First-principles data

Experimentally, BiSCl (Pnma) has a band gap of 1.9 eV (powder). According to hybrid DFT (HSE06), hexagonal bismuth sulfochloride (P6₃mc) has a calculated band gap of 2.33 eV.

According to DD-r²SCANH with spin-orbit coupling, triclinic TlAlSi₂Te₆ (P1) has an excess of the least direct gap over the band gap by DD-r2SCANH of 0.30 eV.